Simulation summary

Crystal; Space group; Case; Method; Remark; Result; expt.
Cu3VSe3S; R3m; -; DFT-LDA; -; "hole mass (harmonic mean over directions) 0.506 m_e; energy of mixing from Cu3VS4 and Cu3VSe4 in the P-43m structure -2.744 meV/atom"; -
TiSiO4; Cmmm; (010) facet, 12.7 Å thick film; revPBE; doubtful: it includes the strain energy of another functional's geometry; surface energy 0.64 J/m²; -
PbSnSeTe; R3m; (11-20) facet, 8.8 Å thick film; DFT (PBEsol); -; surface energy 0.32 J/m²; -
ordered Mg0.5Zn0.5O; P3m1; (11-20) facet, 4.9 Å thick film; DFT (PBEsol); -; electron affinity 3.48 eV; -
Ti4AgCu; P4/mmm; (110) surface, 6.2 Å film; r²SCAN+rVV10; -; calculated band gap 0.00 eV; -
NbWS2Te2; P3m1; W_Nb^{×}, 24-atom host supercell; PBE+D3(BJ); -; "mean outward shift of the defect site's first shell of neighbours -0.034 Å; largest shift of a host atom 0.086 Å"; -
Li3Ga2AlSO5; P1; -; DFT (PBEsol); -; "density 4.226 g/cm³; mean distance to the nearest neighbour 1.980 Å; lattice constant a 5.116 Å; lattice constant b 5.200 Å; lattice constant c 5.229 Å; mean distance from O to its 6 nearest neighbours 2.122 Å"; -
ordered PtGe0.5Si0.5; Pmn21; (100) facet, 5.4 Å thick film; DFT-LDA; -; work function 5.01 eV; -
Ga4Al3As6Sb; I-4m2; -; DFT (PBEsol); -; formation energy -0.30 eV per atom; -
tetragonal WSi2; I4/mmm; -; DFT (PBE); -; density of states within about 0.2 eV of the Fermi level 0.082 states/eV per atom; -
FeSb2; Pnnm; (001) facet, 7.8 Å thick film; r2SCAN meta-GGA; doubtful; work function 4.38 eV; -
BaAu2; P6/mmm; (11-20) facet, 12.0 Å thick film; DFT-LDA; doubtful; density of states within about 0.2 eV of the Fermi level 0.262 states/eV per atom; -
MgLiP; P-62m; (10-10) surface, 11.3 Å film; LAK; -; ionization potential 3.98 eV; -
Ge2Sn; P-3m1; Va_Ge^{×} (next to 4 Ge), 24-atom host supercell; DFT (PBE); -; "mean outward shift of the defect site's first shell of neighbours -0.373 Å; largest shift of a host atom 0.644 Å"; -
delafossite CuGaO2; R-3m; (11-20) facet, 4.5 Å thick film; DFT (PBEsol); -; ionization potential 4.79 eV; -
ordered FeS0.5Se0.5; P4mm; -; DFT-LDA; doubtful: it includes the strain energy of another functional's geometry; formation energy -0.54 eV per atom; -
ordered Ge0.25Sn0.75; R3m; -; PET-OMAD-S (machine-learned potential); -; volume 31.7 Å³ per atom; -
Au2Cu; P-3m1; (0001) facet, 13.3 Å thick film; DFT (PBEsol); -; "mean distance to the nearest neighbour 2.656 Å; distance between the film's outermost nuclei 10.83 Å; shortest distance between two atoms 2.655 Å"; -
PdNiSi; P-62m; (10-10) facet, 16.0 Å thick film; DFT (PBE); -; density of states within about 0.2 eV of the Fermi level 0.313 states/eV per atom; -
GeSi2C2Sn; P3m1; -; DFT (PBE); -; "lattice constant a 3.524 Å; lattice constant c 8.816 Å"; -
1T-SnSe2; -; 2D form, 3 ML; PBE+D3(BJ); -; hole mass (harmonic mean over directions) 1.218 m_e; -
TaWMo2S8; Cm; 2D form, 1L; rev-vdW-DF2; -; cleavage energy 0.42 J/m²; -
FeNi; P-6m2; (11-20) facet, 6.3 Å thick film; DFT (PBE); -; net magnetic moment 1.76 μB per atom; -
InGaO3; Cm; -; DFT (PBEsol); -; volume 12.0 Å³ per atom; InGaO3 (P63/mmc): volume = 11.42 Å³/atom (diffraction)